Simulation summary

compound & symmetry & case & functional & remark & result & experiment \\
\hline
TaIrSi & Pnma & - & r2SCAN & - & mass density 15.14 g/cc; nearest-neighbor distance averaged over all atoms 2.482 Å; cell length a 6.400 Å; b-axis length 3.780 Å; c 7.274 Å; average nearest-neighbor distance at the 15-coordinate Ta site 2.949 Å & a = 6.381, b = 3.787, c = 7.268 Å (diffraction, on the paper's own axes) \\
Ag6InSb & I4/mmm & - & PBEsol & - & mass density 9.902 g/cc; nearest-neighbor distance averaged over all atoms 2.856 Å; cell length a 5.002 Å; c 11.85 Å; average nearest-neighbor distance at the 10-coordinate Ag site 2.908 Å & - \\
NaGaP & C2/m & - & PBEsol & - & mass density 3.239 g/cc; nearest-neighbor distance averaged over all atoms 2.567 Å; cell length a 9.551 Å; b-axis length 3.847 Å; c 7.013 Å; β angle of the conventional unit cell 100.1 degrees & - \\
Mn$_4$GaPb$_3$ & R3 & - & r2SCAN & - & mass density 9.080 g/cc; nearest-neighbor distance averaged over all atoms 2.736 Å; cell length a 7.837 Å; c 9.398 Å; average nearest-neighbor distance at the 13-coordinate Pb site 3.190 Å & - \\
MgHgPbSnTe$_4$ & P2/m & - & r2SCAN & - & mass density 7.196 g/cc; nearest-neighbor distance averaged over all atoms 3.075 Å; cell length a 7.669 Å; b-axis length 4.408 Å; c 7.717 Å; β angle of the conventional unit cell 110.2 degrees & - \\
Ag5Au2 & I4/mmm & - & r2SCAN & - & mass density 12.76 g/cc; nearest-neighbor distance averaged over all atoms 2.893 Å; cell length a 2.922 Å; c 28.45 Å; average nearest-neighbor distance at the 13-coordinate Au site 3.003 Å & - \\
TaIr$_2$ & P6$_4$22 & - & r2SCAN & - & mass density 19.98 g/cc; nearest-neighbor distance averaged over all atoms 2.680 Å; cell length a 4.868 Å; c 6.869 Å; average nearest-neighbor distance at the 10-coordinate Ir site 2.762 Å & - \\
Pb$_4$ZnSeTe$_4$ & Cm & - & PBEsol & - & mass density 7.972 g/cc; nearest-neighbor distance averaged over all atoms 2.890 Å; cell length a 14.77 Å; b-axis length 4.429 Å; c 11.10 Å; β angle of the conventional unit cell 121.6 degrees & - \\
GeTi$_3$O$_8$ & P2/m & - & PBEsol & - & mass density 4.699 g/cc; nearest-neighbor distance averaged over all atoms 1.921 Å; cell length a 4.561 Å; b-axis length 2.922 Å; c 9.129 Å; β angle of the conventional unit cell 90.22 degrees & - \\
Ag$_2$TaNbO$_6$ & R3 & - & r2SCAN & - & mass density 7.981 g/cc; nearest-neighbor distance averaged over all atoms 2.023 Å; cell length a 5.528 Å; c 13.81 Å; average nearest-neighbor distance at the 6-coordinate Ag site 2.587 Å & - \\
Si$_7$C & Pm & - & r2SCAN & - & mass density 2.503 g/cc; nearest-neighbor distance averaged over all atoms 2.136 Å; cell length a 6.034 Å; b-axis length 3.622 Å; c 6.334 Å; β angle of the conventional unit cell 90.40 degrees & - \\
antiperovskite Y$_3$TlC & - & - & r2SCAN & - & mass density 6.779 g/cc; nearest-neighbor distance averaged over all atoms 2.658 Å; cell length a 4.910 Å; average nearest-neighbor distance at the 2-coordinate Y site 2.455 Å & - \\
V2TiZr2N5 & R3m & - & r2SCAN & - & mass density 6.545 g/cc; nearest-neighbor distance averaged over all atoms 2.144 Å; cell length a 3.092 Å; c 36.98 Å; average nearest-neighbor distance at the 6-coordinate V site 2.123 Å & - \\
PbH3BrClF & Pnma & at 2 GPa & r2SCAN+D3(BJ) & - & mass density 4.739 g/cc; nearest-neighbor distance averaged over all atoms 1.919 Å; minimum first-shell distance around H 1.730 Å; longest H bond length in the first coordination shell 1.735 Å; volume change -17.91 % & - \\
CsCaClBr2 & Cmcm & - & PBEsol & - & mass density 3.659 g/cc; nearest-neighbor distance averaged over all atoms 2.941 Å; cell length a 4.291 Å; b-axis length 15.02 Å; c 10.37 Å; average nearest-neighbor distance at the 8-coordinate Cs site 3.564 Å & - \\
CsRbHgTe & P$\bar{4}$3m & - & HSE06 & - & mass density 5.161 g/cc; nearest-neighbor distance averaged over all atoms 3.767 Å; cell length a 8.893 Å & - \\
Mn$_5$Co & Amm2 & - & r2SCAN & - & mass density 8.973 g/cc; nearest-neighbor distance averaged over all atoms 2.415 Å; cell length a 3.930 Å; b-axis length 2.444 Å; c 12.85 Å; average nearest-neighbor distance at the 12-coordinate Co site 2.438 Å & - \\
VFe$_5$Cu$_2$ & I4/mmm & - & PBEsol & doubtful & mass density 8.397 g/cc; nearest-neighbor distance averaged over all atoms 2.427 Å; cell length a 3.433 Å; c 15.35 Å; average nearest-neighbor distance at the 12-coordinate Fe site 2.527 Å & - \\
PbSnTe$_2$ & P$\bar{1}$ & P$\bar{1}$ configuration & r2SCAN & - & mass density 7.175 g/cc; nearest-neighbor distance averaged over all atoms 3.202 Å; cell length a 7.905 Å; b-axis length 9.130 Å; c 9.135 Å & - \\
Zr6GeSb & Pm-3 & - & r2SCAN & - & mass density 7.218 g/cc; nearest-neighbor distance averaged over all atoms 2.816 Å; cell length a 5.546 Å; average nearest-neighbor distance at the 14-coordinate Zr site 3.223 Å & - \\
Pb3Hg3SeTe5 & Cm & - & PBEsol & - & mass density 7.787 g/cc; nearest-neighbor distance averaged over all atoms 2.846 Å; cell length a 17.00 Å; b-axis length 4.551 Å; c 11.14 Å; β angle of the conventional unit cell 106.1 degrees & - \\
Zr$_4$AlCdC$_2$ & P$\bar{6}$m2 & - & r2SCAN & - & mass density 6.129 g/cc; nearest-neighbor distance averaged over all atoms 2.504 Å; cell length a 3.325 Å; c 14.95 Å; average nearest-neighbor distance at the 12-coordinate Al site 3.189 Å & - \\
RnF$_3$ & P2$_1$/c & - & r2SCAN+D3(BJ) & - & mass density 6.107 g/cc; nearest-neighbor distance averaged over all atoms 2.061 Å; cell length a 6.535 Å; b-axis length 7.348 Å; c 6.330 Å; β angle of the conventional unit cell 93.31 degrees & - \\
Ca$_3$MgW$_4$O$_{16}$ & C2 & - & r2SCAN & - & mass density 6.289 g/cc; nearest-neighbor distance averaged over all atoms 1.910 Å; cell length a 10.08 Å; b-axis length 11.64 Å; c 7.022 Å; β angle of the conventional unit cell 133.2 degrees & - \\
CaTiH6 & R-3m & - & HSE06 & - & mass density 1.978 g/cc; nearest-neighbor distance averaged over all atoms 1.876 Å; cell length a 6.456 Å; c 6.558 Å; average H-site bond length (first coordination sphere) 1.798 Å & - \\
La$_2$Zr$_2$O$_7$ & P2$_1$ & - & r2SCAN & - & mass density 5.995 g/cc; nearest-neighbor distance averaged over all atoms 2.108 Å; cell length a 8.066 Å; b-axis length 5.748 Å; c 13.82 Å; β angle of the conventional unit cell 98.43 degrees & La2Zr2O7 (pyrochlore, Fd-3m): density = 6 g/cm³ (theoretical density from XRD lattice parameter, X-ray diffraction) \\
W$_3$Nb & Cmcm & - & r2SCAN & - & mass density 16.34 g/cc; nearest-neighbor distance averaged over all atoms 2.761 Å; cell length a 6.404 Å; b-axis length 9.047 Å; c 4.522 Å; average nearest-neighbor distance at the 8-coordinate W site 2.770 Å & - \\
CsCl-type IrAl & - & ε_[001] = +0.75%, uniaxial & r2SCAN & - & mass density 13.53 g/cc; nearest-neighbor distance averaged over all atoms 2.595 Å; minimum first-shell distance around Ir 2.595 Å; longest Ir bond length in the first coordination shell 2.595 Å; mean strain normal to the load axis -0.233 % & unstrained IrAl (Pm-3m): density = 13.709 g/cm³ (X-ray) \\
CdPb$_3$S$_3$Se & Pmmm & - & r2SCAN & - & mass density 7.297 g/cc; nearest-neighbor distance averaged over all atoms 2.869 Å; cell length a 4.139 Å; b-axis length 5.959 Å; c 8.388 Å; average nearest-neighbor distance at the 6-coordinate Cd site 2.858 Å & - \\
Al$_3$Te$_2$ & R$\bar{3}$m & - & r2SCAN & - & mass density 4.602 g/cc; nearest-neighbor distance averaged over all atoms 2.878 Å; cell length a 4.036 Å; c 25.79 Å; average nearest-neighbor distance at the 6-coordinate Te site 2.914 Å & - \\
VMnFeGa & P$\bar{4}$3m & - & PBEsol & - & mass density 8.365 g/cc; nearest-neighbor distance averaged over all atoms 2.453 Å; cell length a 5.685 Å & - \\
Ta$_4$Ir$_5$As$_5$ & I$\bar{4}$ & - & HSE06 & - & mass density 13.02 g/cc; nearest-neighbor distance averaged over all atoms 2.529 Å; cell length a 9.358 Å; c 6.001 Å; average As-site bond length (first coordination sphere) 2.795 Å & - \\